| crystal | space group | case | functional | remark | atomic volume [Å3/atom] | measured |
|---|---|---|---|---|---|---|
| ZrSi2O6 | C222 | -1% uniaxial strain along [010] | rigid-ion Morse (force field) | - | 17.7 | - |
| In | Im-3m | - | DFT-PBEsol | - | 26.2 | In (I4/mmm): volume = 26.14 Å³/atom (diffraction) |
| Ge$_{9}$Si | I$\bar{4}$m2 | - | DFT-PBE | - | 23.7 | - |
| ScInAlN$_{3}$ | C2/c | - | DFT-PBE | - | 11.1 | - |
| Hf$_{3}$CN$_{2}$ | P2/m | under biaxial strain of +1% in the (100) plane | DFT-r2SCAN | - | 12.0 | - |
| PbNi$_{2}$O$_{3}$ | Cmmm | - | SevenNet-0 (machine-learned potential) | doubtful: it relaxed to a cell whose proportions differ from the given one's by over 8% | 14.3 | - |
| Mg$_{2}$V$_{3}$FeO$_{8}$ | C2/m | - | PBE+U | - | 11.2 | - |
| chalcopyrite MgSiN2 | I-42d | - | PET-MAD-S 1.6 (machine-learned potential) | - | 10.6 | - |
| CdZn$_{4}$S$_{5}$ | R3m | under biaxial strain of -1.2% in the (10$\bar{1}$0) plane | Stillinger-Weber (force field) | - | 20.5 | - |
| MnMoGe$_{2}$ | P2$_{1}$ | under biaxial strain of -2% in the (001) plane | DFT-PBE | - | 14.5 | - |
| GeSn$_{5}$N$_{8}$ | F$\bar{4}$3m | under uniaxial strain of -1.5% in the [001] direction | PET-OMat-S (machine-learned potential) | - | 13.0 | - |
| Sr$_{2}$VP$_{2}$O$_{9}$ | Cc | - | PBE+U | - | 12.5 | - |
| AgCuAu$_{2}$ | P4/mmm | - | DFT-PBE | - | 16.4 | - |
| Sn$_{2}$GeSiO$_{8}$ | Cmmm | under biaxial strain of +4.5% in the (001) plane | rigid-ion Morse (force field) | - | 11.0 | - |
| Ge$_{2}$C | Imma | - | DFT-PBEsol | - | 15.0 | - |
| LaBi$_{3}$O$_{8}$ | Cm | under biaxial strain of +1.5% in the (100) plane | DFT-PBEsol | - | 15.1 | - |